Calculated properties

When C12H21ClN2O in No. 2 is calculated with r²SCAN+rVV10, the E_f is -0.23 eV per atom.

When YMgAgAu in No. 216 is calculated with r²SCAN, the electronic density of states N(E_F) with SO coupling is 0.55 per eV per atom.

We ran r²SCAN+rVV10 on Sr3PN in Pm-3m and found that its volume per atom is 25.4 A^3/atom.

We ran r²SCAN+U on Na3Ni2PtO6 in No. 12 and found that its μ_0M_s is 0.28 T and its spin polarization at E_F is 100 %.

When Cu5Zn4Te3O18 in No. 15 is calculated with r²SCAN, the volume per atom is 11.2 A^3/atom. Experiment gives Cu5Zn4Te3O18 (C2) a volume of 11.27 Å³/atom (diffraction).

We ran r²SCAN+U+rVV10 on Cs2RbMn2Br7 in No. 139 and found that its E_f is -1.68 eV per atom.

When RbLiUSe3 in No. 63 is calculated with r²SCAN+rVV10, the VB1–VB2 splitting in the spin channel of the VBM is 0.00 eV.

When Hf5Rh2In4 in No. 55 is calculated with r²SCAN, the unscreened plasma energy of the conduction electrons is 2.73 eV, the lowest unscreened intraband plasma energy over electric-field directions is 1.09 eV, the lowest plasmon energy is 14.28 eV, the percentage of solar radiation absorbed by an opaque slab is 43 %, the T_vis of a 10 nm film is 20 % and the width of the photon-energy range with hyperbolic dispersion is 0.05 eV.